Calculated properties

r²SCAN run on orthorhombic Ti₃Tc in Immm finished: mean atomic volume = 16.1 Å³ per atom
r²SCAN+rVV10 run on trigonal Ba₆N₃ClF₂ in P-3m1 finished: mean atomic volume = 24.0 Å³ per atom
GGA-PBEsol run on Pd2CdZn in P4/mmm finished: mean atomic volume = 15.1 Å³ per atom
r²SCAN+U+rVV10 run on Cr2O3 in R-3c finished: mean atomic volume = 9.6 Å³ per atom; vs experiment: volume 9.64 Å³/atom (diffraction)